{"formula": "anatase TiO2", "sg": "I41/amd", "case": "-1.5% biaxial strain in the (001) plane", "expt.": "unstrained TiO2 (I41/amd): volume 11.36 Å³/atom (diffraction)", "xc": "DFT-PBE", "volume [Å³ per atom]": 11.6}